Calculated properties

| formula | space group | functional | V/N [Å³ per atom] | observed |
|---|---|---|---|---|
| HgCaO2 | R-3m, no. 166 | r2SCAN meta-GGA | 17 | - |
| PdMgAs | I4/mmm, no. 139 | r2SCAN meta-GGA | 19 | - |
| (SF3)(BF4) | P23 | r2SCAN+rVV10 | 15 | (SF3)(BF4) (Pnma): volume 13.77 Å³/atom (diffraction) |
| Ga3Al7Se15 | Cc | r2SCAN meta-GGA | 25 | - |
| Au3PdH | P4/mmm, no. 123 | DFT (PBEsol) | 14 | - |
| Li2WSe4 | I-4 | r2SCAN+rVV10 | 26 | - |
| PdLiH3 | R-3c, no. 167 | r2SCAN meta-GGA | 8 | - |
| Cu3AsO4 | Pmn21 | r2SCAN+U | 12 | - |
| Sc3MgCO3 | Pm-3m, no. 221 | r2SCAN meta-GGA | 11 | - |
| CuBeF4 | Pnma | r2SCAN+U+rVV10 | 11 | - |
| antimony arsenide | P213, no. 198 | r2SCAN+rVV10 | 28 | SbAs (R-3m): volume 25.35 Å³/atom (diffraction) |
| HgCaSrGe | P4/nmm, no. 129 | r2SCANh | 27 | - |
| NiFe3YbSb12 | R-3, no. 148 | r2SCAN meta-GGA | 22 | - |
| BAs | P63mc | r2SCAN meta-GGA | 14 | BAs (F-43m): volume 13.63 Å³/atom (diffraction) |
| Al7Sn2GeSiSb7 | P3m1 | r2SCAN+rVV10 | 29 | - |
| Mo5Ge2As2 | C2/m | DFT (PBEsol) | 16 | - |
| Ni2WMoSe4Cl4 | P-6m2 | r2SCAN+rVV10 | 20 | - |
| Al3ZnSc4 | R-3m, no. 166 | r2SCAN meta-GGA | 19 | - |
| Li4H | R-3m, no. 166 | r2SCAN meta-GGA | 15 | - |
| In8Hf2O15 | C2/c | r2SCAN meta-GGA | 13 | - |
| CuHg2AlTe4 | I-42m | r2SCAN meta-GGA | 31 | - |
| Cd2Li | P6222, no. 180 | r2SCAN meta-GGA | 20 | - |
| Ga12ZnK4Sb4P6 | I-43m, no. 217 | r2SCAN meta-GGA | 23 | - |
| RbRuC3N3 | Fm-3m, no. 225 | r2SCAN+rVV10 | 17 | - |
| K3V5O14 | P-1 | r2SCAN+rVV10 | 14 | K3V5O14 (P31m): volume 14.72 Å³/atom (100 K, diffraction) |
| AlNi2PrSi2 | Cmmm, no. 65 | r2SCAN meta-GGA | 15 | - |
| Ti3MoC3 | Cmcm | r2SCAN+rVV10 | 11 | - |
| Ti3Nb9AlSb3 | R3 | r2SCAN+rVV10 | 18 | - |
| AlSbSe3 | Cmc21 | rev-vdW-DF2 | 28 | - |
| alpha-beryllium chloride | - | r2SCAN+rVV10 | 22 | volume 22.58 Å³/atom (diffraction) |
| VHfN3 | C2/c, no. 15 | r2SCAN meta-GGA | 12 | - |
| silicon disulfide | Ibam, no. 72 | HSE06 hybrid DFT | 32 | SiS2 (I-42d): volume 21.34 Å³/atom (diffraction) |